Simulation summary

compound; space group; case; method; remark; result; lab value
ordered NbS1.5Se0.5; P3m1; neutral sulfur monovacancy (V_S) (site 1 of 3), 24-atom simulation cell; PBE+D3(BJ); -; "mean outward shift of the defect site's first shell of neighbours 0.151 Å; largest shift of a host atom 0.388 Å"; -
PtHgSn; F-43m; zinc-for-platinum substitution (Zn_Pt), 1/8 substitution; PBEsol; -; "lattice constant a 6.402 Å; mean distance from the doped site to its 8 nearest neighbours 2.778 Å; change in volume per atom 0.337 %"; -
α-PbO2-type germanium dioxide; -; -; PBEsol; -; calculated band gap 1.90 eV; GeO2 (rutile, P42/mnm): band gap 4.68 eV (10 K, optical absorption)
KSbSe2; P2/c; (001) surface plane, film 18.8 angstroms in thickness; PBE; -; ionization energy 4.82 eV; -
ordered Cd0.5Zn0.5GeO3; R3; -; PBE; -; "hole mass (harmonic mean over directions) 2.253 m_e; shear modulus (Hill average) 42.93 GPa; Young's modulus (Hill average) 111.1 GPa; elastic constant C11 277.9 GPa; elastic constant C12 119.6 GPa; elastic constant C13 41.47 GPa"; -
YScN2; C2/m; titanium-for-yttrium substitution (Ti_Y), x_Ti = 25%; PBE; -; calculated gap between filled and empty levels 0.000 eV; -
ThPd; Pnma; -; PET-OMat-S (machine-learned potential); -; volume 24.6 Å³ per atom; volume 24.25 Å³/atom (diffraction)
MgZn3O4; Amm2; Al substituting for Zn (site 1 of 2), 1 in 12; PBE; -; substitution energy -2.75 eV; -
In4NP3; R3m; (11-20) surface plane, film 8.1 angstroms in thickness; PBE; -; electron affinity 4.46 eV; -
ordered Cd0.5Zn0.5O; P3m1; (11-20) surface plane, film 10.1 angstroms in thickness; HSE06+D3(BJ); -; electron affinity 4.58 eV; -
beta-brass (CuZn); Pm-3m; iron-for-copper substitution (Fe_Cu), x_Fe = 6.25%; PBEsol; -; "lattice constant a 2.902 Å; mean distance from the doped site to its 8 nearest neighbours 2.503 Å; change in volume per atom -0.388 %"; -
ZrGa3; I4/mmm; (100) surface, 3.9 Å film; LDA; doubtful: it includes the strain energy of another functional's geometry; surface energy 1.72 J/m²; -
γ-nickel orthosilicate; -; antimony-for-silicon substitution (Sb_Si), 1/4 substitution; PBEsol; doubtful: the moment doesn't fit the electron count, so bands are partly filled on this k-mesh; calculated gap between filled and empty levels 0.000 eV; -
W2MoSi6; Immm; (001) surface plane, film 14.5 angstroms in thickness; PBE; -; work function 4.93 eV; -
niobium phosphide (NbP); I41md; -; PET-MAD-S 1.6+D3(BJ) (machine-learned potential); -; formation energy -1.15 eV per atom; -
SnGe2SeTe2; P3m1; (11-20) surface plane, film 4.2 angstroms in thickness; HSE06; -; electron affinity 3.83 eV; -
Ni3Sn4; C2/m; (001) surface plane, film 14.9 angstroms in thickness; PBE; -; calculated band gap 0.00 eV; bulk Ni3Sn4 (C2/m): band gap 0 eV (metallic, no gap)
LiSn; P2/m; -; LDA; doubtful: it includes the strain energy of another functional's geometry; formation energy -0.38 eV per atom; LiSn (ζ): formation enthalpy -70.2 kJ/mol, or -0.364 eV/atom
gallium tantalate (GaTaO4); I41/amd; (110) surface plane, film 6.8 angstroms in thickness; PET-MAD-S 1.6 (machine-learned potential); -; surface energy 1.21 J/m²; -
rutile vanadium dioxide; P42/mnm; ruthenium-for-vanadium substitution (Ru_V), 1/8 substitution; PBE; -; "density of states within about 0.4 eV of the Fermi level 0.476 states/eV per atom; spin polarisation near the Fermi level 70.73 %; net spin moment of the cell 4.776 μB; largest spin moment on one atom 0.871 μB"; -
TiBrCl; P4/nmm; -; PBE; -; magnetic moment 0.67 μB per atom; -
tin carbide (SnC); P63mc; nitrogen-for-carbon substitution (N_C) (site 2 of 3), 1/24 substitution; PBE; doubtful: the moment doesn't fit the electron count, so bands are partly filled on this k-mesh; "calculated widest gap near the Fermi level 0.669 eV; calculated gap between filled and empty levels 0.000 eV"; -
Pb3SnS4; P4/mmm; bismuth-for-sulfur substitution (Bi_S) (next to 2 Pb and 4 Sn), x_Bi = 12.5%; PBEsol; -; calculated gap between filled and empty levels 0.000 eV; -
L10 AgPd; P4/mmm; -; PBE; -; bulk modulus 126 GPa; -
CuCrS2; R3m; -; r2SCAN; -; largest spin moment on one atom 2.997 μB; ordered moment 2.37 μB (for Cr, by neutron diffraction)
TiTaNbC3; Pm; neutral titanium monovacancy (V_Ti) (site 2 of 2), 24-atom simulation cell; r2SCAN; -; density of states within about 0.4 eV of the Fermi level 0.244 states/eV per atom; -
rock-salt scandium nitride; Fm-3m; (001) surface plane, film 4.5 angstroms in thickness; PBE; -; "mean distance to the nearest neighbour 2.136 Å; distance between the film's outermost nuclei 2.139 Å; shortest distance between two atoms 2.136 Å"; -
NaTlO2; R-3m; -; PBE; -; "calculated widest gap near the Fermi level 0.602 eV; calculated gap between filled and empty levels 0.602 eV"; -
MoAs2; C2/m; (100) surface, 15.8 Å film; r2SCAN; -; density of states within about 0.2 eV of the Fermi level 0.465 states/eV per atom; -
InGa4AlSb6; Pm; -; MS2; doubtful: it includes the strain energy of another functional's geometry; energy of mixing from In5AlSb6 and Ga5AlSb6 in the Pm structure 10.76 meV/atom; -
stannite-type CZTSe; -; phosphorus-for-selenium substitution (P_Se), 1/16 substitution; PBEsol; -; substitution energy 0.74 eV; -
ordered Ni3Ge0.5Si0.5; P4/mmm; neutral nickel-on-germanium antisite defect (Ni_Ge), pure-element reservoirs, 32-atom supercell; PBEsol; -; formation energy 1.95 eV; -